First-principles data

| Formula | Symmetry | Case | Method | Remark | Result | expt. |
|---|---|---|---|---|---|---|
| cobaltous fluoride | P4$_2$/mnm | +1.6% (001) biaxial strain | LDA | - | mean atomic volume 10.8 Å3/atom | unstrained CoF2 (P42/mnm): volume = 11.69 Å³/atom (diffraction) |
| Bi4PO4I | C2/m | -0.75% biaxial strain in the (001) plane | revPBE+D3(BJ) | doubtful: the gap is so narrow that the bands may be inverted | electron band mass 0.14 mₑ | - |
| ZrMn9O15 | Cm | - | r2SCAN | - | computed gap between occupied and unoccupied bands at the sampled k-points (may overestimate the band gap, reported as 0 below 0.1 eV) 0.00 eV | - |
| CsNaF2 | R-3m | +0.5% biaxial strain in the (0001) plane | PBE | - | frequency of the lowest Γ-point optical mode (negative values denote imaginary frequencies) 68.10 cm⁻¹; average electronic part of the relative permittivity 2.229; zero-frequency electronic refractive index (directional average) 1.493; optical anisotropy Δn (n$_e$ − n$_o$) -0.024 | - |
| intermetallic Ta$_3$Mo$_5$ | Pmmm | -3% (010) biaxial strain | r2SCAN | - | mean atomic volume 16.0 Å3/atom | - |
| magnesium tin nitride | R3m | - | PET-OMAD-S (machine-learned potential) | - | modulus of rigidity (Hill average) 56.06 GPa; Hill Young's modulus E$_H$ 145.5 GPa; elastic tensor component C$_{11}$ 220.8 GPa; elastic tensor component C$_{12}$ 86.50 GPa; elastic tensor component C$_{13}$ 60.68 GPa; elastic tensor component C$_{33}$ 222.4 GPa | - |
| sodium magnesium gallium germanide (NaMgGa$_2$Ge$_2$) | P3m1 | - | PBE | doubtful: it includes the strain energy of another functional's geometry | E$_f$ -0.05 eV atom⁻¹ | - |
| Au3 O8 Sb3 Sr2 | R32 | - | SevenNet-0 (machine-learned potential) | - | E$_f$ -1.07 eV atom⁻¹ | - |
| Li2TaNbO6 | R-3 | -4.5% biaxial strain in the (0001) plane | PBEsol | - | computed smallest valence-to-conduction band gap at the same k-point 2.984 eV | - |
| intermetallic TiTaWCo$_9$ | P4mm | - | SevenNet-0 (machine-learned potential) | without LO-TO splitting | ω$_{max}$(Γ) 229 cm⁻¹ | - |
| wurtzite beryllium telluride | - | -1.5% (0001) biaxial strain | vdW-DF-cx | - | mean atomic volume 21.9 Å3/atom | - |
| As1 In3 P2 | P3m1 | - | r2SCAN | - | frequency of the lowest Γ-point optical mode (negative values denote imaginary frequencies) 44.73 cm⁻¹ | - |